A two-dimensional structure of beta-gallium(II) selenide (space group P6$_{3}$/mmc, #194) (2 ML) was studied in PET-OMat-S+D3(BJ) (machine-learned potential), where its cleavage energy equals 0.3 J/m2.
ordered Mg$_{0.8}$Cd$_{0.2}$Ag (space group P4/mmm, #123) was studied in AM05, where its density of states within about 0.4 eV of the Fermi level equals 0.272 states/eV per atom.
Within HSE06@PBE, a neutral Te$_{\mathrm{Cd}}$ center in hexagonal cadmium telluride (cell size N$_{atoms}$ = 36) is found to have a calculated widest gap near the Fermi level of 1.119 eV and a calculated gap between filled and empty levels of 1.119 eV. In experiments on CdTe (P63mc), the band gap is 1.47 eV (film, UV-Vis absorption).
Within MS2, a (111)-oriented film of copper (Cu) (thickness ~8 Å, Pd replacing the outermost Cu atoms) is found to have a density of states within about 0.2 eV of the Fermi level of 0.403 states/eV per atom.
Within PBE+D3, a two-dimensional structure of ordered In$_{0.5}$Ga$_{0.5}$Se (space group R3m, #160) (1L) (remark: doubtful) is found to have an electron affinity of 4.5 eV.
Within PBEsol, Pd (space group Fm-3m) is found to have a lattice constant a of 3.879 Å, a density of 12.11 g/cm³, a mean distance to the nearest neighbour of 2.743 Å and a mean distance from Pd to its 12 nearest neighbours of 2.743 Å. In the lab, it shows a = 3.883 Å (fcc, 293 K) and a density of 12 g/cm³ (near STP).
The (100) facet of hafnia (HfO$_{2}$) (space group P4$_{2}$/nmc, #137) (7.1 Å thick film) was studied in SevenNet-0 (machine-learned potential), where its surface energy equals 1.0 J/m2.
Within PBE, the (010) facet of ordered GeS$_{0.5}$Te$_{0.5}$ (space group Cm, #8) (16.1 Å thick film) is found to have a calculated smallest direct gap of 0.908 eV.
ordered Ge$_{0.5}$Si$_{0.5}$O$_{2}$ (space group I4$_{1}$md, #109) was studied in PBEsol, where its lattice constant a equals 6.102 Å, its lattice constant c equals 5.570 Å, its density equals 5.275 g/cm³, its mean distance to the nearest neighbour equals 1.789 Å and its shortest distance between two atoms equals 1.765 Å.
Within PBE, Ti$_{3}$Co$_{3}$Si$_{2}$Ge (space group P$\bar{6}$, #174) is found to have a volume of 13 Å³/atom.
theta-aluminum oxide was studied in PBE, where its energy of formation equals -3.0 eV/atom. As measured, Al2O3 (α, R-3c) has a formation enthalpy of -400.4 kcal/mol, or -3.473 eV/atom (298.16 K).
A two-dimensional structure of ordered In$_{0.5}$Ga$_{0.5}$S (space group P3m1, #156) (1L) was studied in r2SCAN+D3(BJ) (remark: doubtful: it includes the strain energy of another functional's geometry), where its energy of formation equals -0.7 eV/atom.
ordered In$_{0.5}$Ga$_{0.5}$Te (space group R$\bar{3}$m, #166) was studied in LDA, where its lattice constant a equals 4.175 Å and its lattice constant c equals 20.55 Å.
Sn2GeSiO8 (space group C2) was studied in mBJ, where its mean electron mass equals 0.65 m_e.
A two-dimensional structure of ordered Sn$_{0.5}$Ge$_{0.5}$Se (space group P2$_{1}$/m, #11) (1L) was studied in PBEsol, where its ionization energy equals 4.8 eV.
Within LAK, Ag$_{4}$Al$_{3}$GaO$_{8}$ (space group R$\bar{3}$m, #166) is found to have a calculated band gap of 2.0 eV.
The (100) facet of Ga$_{2}$AlP$_{3}$ (space group Imm2, #44) (5.8 Å thick film) was studied in SCAN (remark: doubtful: it includes the strain energy of another functional's geometry), where its surface energy equals 1.0 J/m2.
The (100) facet of TiVO$_{4}$ (space group I$\bar{4}$m2, #119) (7.5 Å thick film) was studied in PBE, where its work function equals 4.6 eV.
Within PBE, In substituting for Ir in IrPt7 (space group Cmmm) (1 in 4) (remark: doubtful: it includes the strain energy of another functional's geometry) is found to have a substitution energy of -1.5 eV.
The (101) facet of copper(II) oxide (CuO) (space group P4$_{2}$/mmc, #131) (10.1 Å thick film) was studied in PBE+D3(BJ), where its work function equals 5.5 eV. In the lab, CuO (C2/c) shows a work function of 5.34 eV (photoemission).
Within LDA, a neutral Zr vacancy in Li2ZrN2 (space group P-3m1) (45-atom cell, from the pure elements) (remark: doubtful: it includes the strain energy of another functional's geometry) is found to have a defect formation energy of 11.8 eV.
A neutral V$_{\mathrm{Si}}$ center (site 4 of 4) in ordered TiSi$_{0.5}$Ge$_{0.5}$ (space group Pm, #6) (relative to the pure elements, supercell of 32 atoms) was studied in PBEsol, where its defect formation energy equals 2.3 eV.
Cu$_{2}$InGaO$_{4}$ (space group P$\bar{3}$m1, #164) was studied in PBE, where its calculated band gap equals 0.5 eV.
Within PBEsol, a neutral Sn vacancy in SnSiGe2 (space group R3m) (28-atom cell) is found to have a mean outward shift of the defect site's first shell of neighbours of -0.541 Å and a largest shift of a host atom of 0.691 Å.
Within LDA, the (111) surface of diamond-cubic Ge (space group Fd-3m) (10.0 Å film, hydrogen-capped) is found to have an electron affinity of 3.4 eV.
Within SevenNet-0 (machine-learned potential), the (10-10) surface of Sc2AlN3 (space group P-3m1) (8.1 Å film) is found to have a surface energy of 2.5 J/m2.
Within vdW-DF-cx, a neutral Li-on-Ga antisite in Li2AuGa (space group F-43m) (32-atom cell) is found to have a density of states within about 0.4 eV of the Fermi level of 0.296 states/eV per atom.
B$_{2}$AsSb (space group R3m, #160) was studied in PBEsol, where its volume equals 16 Å³/atom.
The (11$\bar{2}$0) facet of rhombohedral BiAlO$_{3}$ (5.4 Å thick film) was studied in PBEsol, where its electron affinity equals 2.1 eV.
Within PBEsol, the (010) facet of NiAuSn$_{8}$ (space group C222, #21) (22.8 Å thick film) (remark: doubtful: it includes the strain energy of another functional's geometry) is found to have a surface energy of 0.6 J/m2.
Within LDA, a (100)-oriented film of MgSn (~11 Å thick, indexed on the ordered crystal's axes, outermost Mg replaced by Ag) is found to have a work function of 4.6 eV.
A two-dimensional structure of 2H-tin(IV) sulfide (space group P$\bar{3}$m1, #164) (3 ML) was studied in PET-MAD-S 1.6+D3(BJ) (machine-learned potential), where its cleavage energy equals 0.3 J/m2.